DFT results

Task: estimate the r2SCAN meta-GGA result for monoclinic GaAl<sub>2</sub>P<sub>2</sub>As (space group Cm, monoclinic).
Answer: calculated smallest direct gap 1.932 eV

Q: What does HSEsol give for rutile GeO2 (space group P42/mnm)?
A: The calculated smallest direct gap is 3.041 eV.
In experiments on it, the band gap is 4.68 eV (rutile).

Q: What does DFT (PBE) give for trigonal MgZnO<sub>2</sub> (space group P3m1, trigonal) (+3% biaxial strain in the (0001) plane)?
A: The calculated smallest direct gap is 1.684 eV.
Experimentally, MgZnO2 (alloy, P63mc) has a band gap of 4.5 eV (film).

Q: What does PBE0@PBE give for a nanosheet of MoO<sub>2</sub>?
A: The calculated smallest direct gap is 3.248 eV.

Q: What does DFT (PBE) give for a nanosheet of GaS?
A: The calculated smallest direct gap is 2.453 eV.

Q: What does PBE+D3(BJ) give for Cs2CdPbBr6 (space group Fm-3m)?
A: The calculated smallest direct gap is 2.472 eV.

Q: What does PBE+D3 give for monoclinic GeSi<sub>3</sub>O<sub>8</sub> (space group C2/m, monoclinic)?
A: The calculated smallest direct gap is 3.922 eV.

Task: estimate the DFT (PBE) result for rhombohedral Ge<sub>2</sub>Si<sub>3</sub>C<sub>5</sub> (space group R3m, rhombohedral).
Answer: calculated smallest direct gap 2.136 eV

Q: What does revPBE give for a sheet of Sn2SeS3?
A: The calculated smallest direct gap is 1.323 eV.

Q: What does RPBE+U give for calcite-type ScBO<sub>3</sub>?
A: The calculated smallest direct gap is 4.358 eV.

Q: What does AM05 give for monoclinic HfGe<sub>2</sub>TiO<sub>8</sub> (space group C2/m, monoclinic) (+2% biaxial strain in the (010) plane)?
A: The calculated smallest direct gap is 1.437 eV.

Q: What does DFT (PBE) give for monoclinic Ge<sub>2</sub>SiN<sub>4</sub> (space group P2<sub>1</sub>/m, monoclinic) (-3% biaxial strain in the (001) plane)?
A: The calculated smallest direct gap is 2.880 eV.

Q: What does PBE0 give for trigonal In<sub>3</sub>GaTeSe<sub>3</sub> (space group P3m1, trigonal)?
A: The calculated smallest direct gap is 1.647 eV.

Task: estimate the PBE0 result for rhombohedral Pb<sub>2</sub>ZrTiO<sub>6</sub> (space group R3m, rhombohedral).
Answer: calculated smallest direct gap 5.003 eV

Q: What does TASK give for cubic SrTiO<sub>3</sub> (space group Pm-3m, cubic)?
A: The calculated smallest direct gap is 3.061 eV.
Measurements on it find a smallest direct gap of 3.85 eV (spectroscopic ellipsometry at room temperature).

Q: What does HSEsol give for tetragonal CaH<sub>2</sub> (space group P4<sub>2</sub>/mnm, tetragonal)?
A: The calculated smallest direct gap is 3.681 eV.

Task: estimate the HSE06@PBE result for monoclinic NaLiTaNbO<sub>6</sub> (space group C2, monoclinic) (+2% biaxial strain in the (100) plane).
Answer: calculated smallest direct gap 5.913 eV

Task: estimate the GW (G0W0 from PBE) result for ScAlO3 (space group P3m1) (at 10 GPa).
Answer: calculated smallest direct gap 5.758 eV

Q: What does GW (G0W0 from LDA) give for trigonal InAl<sub>2</sub>P<sub>3</sub> (space group P3m1, trigonal) (+3.6% shear strain between [0001] and [1-100])?
A: The calculated smallest direct gap is 2.281 eV.

Q: What does GW (G0W0 from PBE) give for tetragonal ZrTiO<sub>4</sub> (space group P-4m2, tetragonal) (at 3 GPa)?
A: The calculated smallest direct gap is 3.962 eV.
When ZrTiO4 (alloy, Pbcn) at ambient pressure is measured, the band gap is 3.65 eV (diffuse reflectance at room temperature).

Q: What does GW (G0W0 from PBE) give for rhombohedral Zn<sub>2</sub>PbGeO<sub>6</sub> (space group R3, rhombohedral) (remark: doubtful: the step to a band edge, which was taken from another method's bands, may not hold here)?
A: The calculated smallest direct gap is 1.256 eV.

Q: What does HSE06@PBE give for rhombohedral Zr<sub>3</sub>Si<sub>3</sub>N<sub>8</sub> (space group R-3m, rhombohedral)?
A: The calculated smallest direct gap is 2.905 eV.

Q: What does PBE+D3(BJ) give for trigonal Zr<sub>3</sub>S<sub>4</sub>Se<sub>2</sub> (space group P-3m1, trigonal) (remark: doubtful: the gap is so narrow that the bands may be crossed or inverted)?
A: The calculated smallest direct gap is 0.683 eV.

Task: estimate the HSE06 hybrid DFT result for monoclinic In<sub>2</sub>Al<sub>2</sub>As<sub>2</sub>SbP (space group Pm, monoclinic) (+1% biaxial strain in the (100) plane).
Answer: calculated smallest direct gap 1.016 eV

Task: estimate the GLLB-SC result for Si3Ge2Sn (space group P3m1) (+0.5% biaxial strain in the (0001) plane).
Answer: calculated smallest direct gap 0.520 eV

Task: estimate the GLLB-SC result for GaAl2N3 (space group P3m1) (+2% biaxial strain in the (0001) plane).
Answer: calculated smallest direct gap 4.337 eV
In the lab, GaAl2N3 (alloy, P63mc) shows a band gap of 4.87 eV (film, optical transmittance and reflectance).

Task: estimate the HSE06 hybrid DFT result for a nanosheet of BiScSTe<sub>2</sub> (+1% biaxial strain in its plane).
Answer: calculated smallest direct gap 1.398 eV

Task: estimate the PBEsol0 result for orthorhombic Mg<sub>3</sub>ZnO<sub>4</sub> (space group Cmmm, orthorhombic).
Answer: calculated smallest direct gap 5.967 eV

Q: What does PW91 give for InGaAlP3 (space group Imm2)?
A: The calculated smallest direct gap is 1.512 eV.

Q: What does HSE06 hybrid DFT give for rhombohedral TlGa<sub>3</sub>AlAs<sub>5</sub> (space group R3m, rhombohedral) (on the lattice of TlGa3AlP5)?
A: The calculated smallest direct gap is 0.946 eV.

Q: What does DFT (PBE) give for hexagonal ZrSiC<sub>2</sub> (space group P6<sub>3</sub>mc, hexagonal) (on the lattice of TiSiC2)?
A: The calculated smallest direct gap is 0.881 eV.

Q: What does PBEsol+D3(BJ) give for rhombohedral RbGeI<sub>3</sub> (+1.5% biaxial strain in the (10-10) plane)?
A: The calculated smallest direct gap is 0.426 eV.